First-principles data

Co2 Si4 V1 W2 (P3m1) was studied in PBEsol, where its frequency of the lowest Γ-point optical mode (negative values denote imaginary frequencies) equals 43.66 cm⁻¹.
rubidium hexafluorotantalate(V) (R-3m) was studied in PBEsol, where its formation energy equals -3.2 eV per atom.
Within rev-vdW-DF2, tantalum heminitride (P-31m) (-2.4% axial strain in the [1-100] direction) is found to have a calculated energy band gap of 0.0 eV. When unstrained Ta2N (phase not stated) is measured, the band gap is 0 eV (metallic, no gap).
Within PBEsol, LaZn5 (F-43m) is found to have a V/N of 18 Å³/atom. Experimentally, LaZn5 (P6/mmm) has a volume of 18.36 Å³/atom (296 K, diffraction).
CoInNi4 (Pm) was studied in PBEsol, where its average nearest-neighbor distance at the 12-coordinate In site equals 2.616 Å.
Al1 Ga1 Mn1 (P42/mmc) was studied in PBEsol, where its mean density of states in a window of roughly ±0.2 eV centred on EF equals 0.483 states/eV per atom, its spin polarization near EF equals 0.08 %, its Hill-averaged shear modulus GH equals 76.17 GPa, its VRH-averaged elastic modulus E equals 187.2 GPa, its elastic stiffness constant C11 equals 250.8 GPa and its elastic stiffness constant C12 equals 5.74 GPa.
Within r²SCAN, Ba1 Bi2 Hf1 O8 (C2/m) (remark: doubtful: two programs disagree under PBEsol) is found to have an electron effective mass m* of 0.32 m_0.
C10H12O8 (P-1) (4.5 GPa) was studied in BLYP+D3, where its directionally averaged hole effective mass (harmonic mean) equals 3.625 m_0.
Within HSE06, Cd1 K1 O2 Rb1 (I4mm) (-1.5% isotropic strain within the (001) plane) is found to have a cell parameter a of 3.987 Å, a unit-cell parameter c of 14.52 Å, a density ρ of 3.871 g/cm^3, an average nearest-neighbor distance of 2.297 Å, a distance from oxygen to the closest atom in its first coordination shell of 1.967 Å and a largest O–ligand distance in the first coordination shell of 1.970 Å.
Within BEEF-vdW, As2 Ga4 N1 P1 (P-4m2) is found to have a B0 of 75 GPa.
H7 N1 S1 Si2 (Cc) was studied in GW (G0W0 from HSE06), where its calculated energy band gap equals 5.3 eV.
Al1 Bi1 Se1 (Pnma) was studied in HSE06 (remark: doubtful), where its refractive index at a wavelength of 589 nm equals 3.648 and its extinction coefficient at 589 nm equals 0.424.
Within r²SCAN, MnFe2Al4 (R-3m) is found to have a mean density of states in a window of roughly ±0.2 eV centred on EF of 0.309 states/eV per atom, a spin polarization near EF of -0.35 %, a largest on-site spin moment of 3.234 Bohr magnetons and a μ_orb of the most magnetic element of 0.012 Bohr magnetons.
Within PBEsol+SOC, U1 V2 (Fd-3m) (uniaxial ε_[001] = +4.5%, ε⊥ = 0) is found to have a mean density of states in a window of roughly ±0.2 eV centred on EF of 2.032 states/eV per atom, an elastic strain energy of 22.58 meV per atom and a σ (uniaxial, tension positive) of 9.547 GPa.
C2 Hf3 N2 Ru1 (R-3m) was studied in r²SCAN, where its formation energy equals -1.2 eV per atom.
Within HSE06+SOC, Na3NpO4 (Fmmm) is found to have a net spin moment of 0.2 μ_B/atom.
Au1 Cu1 K2 Te2 (C2/m) was studied in PBE0-1/3, where its strong-absorption onset (α = 10 μm⁻¹) equals 3.534 eV, its reflectivity at 589 nm equals 15.81 %, its refractive index at a wavelength of 589 nm equals 2.320, its extinction coefficient at 589 nm equals 0.000, its refractive index at a wavelength of 193 nm equals 2.006 and its extinction coefficient at 193 nm equals 1.356.
Within PBEsol, AuCu3-type YPt3 is found to have a frequency of the lowest Γ-point optical mode (negative values denote imaginary frequencies) of 124.0 cm⁻¹.
Within AK13, Al1 H5 K2 (P4/mmm) is found to have an average high-frequency dielectric constant of 2.233, a n∞ (orientational average) of 1.494 and a birefringence n∥ − n⊥ relative to the optic axis of 0.074.
Ag1 Au1 (P21/m) (same cell size and shape as AuIn) was studied in HSE06 (remark: doubtful), where its mean Fermi velocity ⟨vF⟩ equals 11.27 10⁵ m/s.
Hf1 Mn2 V6 (C2/m) was studied in r²SCAN, where its Debye characteristic temperature from elastic data equals 369.1 K.
La1 N2 Zr1 (R-3m) (+0.75% isotropic strain within the (0001) plane) was studied in r²SCAN, where its V/N equals 15 Å³/atom.
Within PBEsol, Al3 Bi1 Te2 (I4/mmm) is found to have a formation energy of -0.1 eV per atom.
C14H16Cu2N8S4 (P-1) (2 GPa) was studied in MN15, where its net spin moment equals 0.0 μ_B/atom.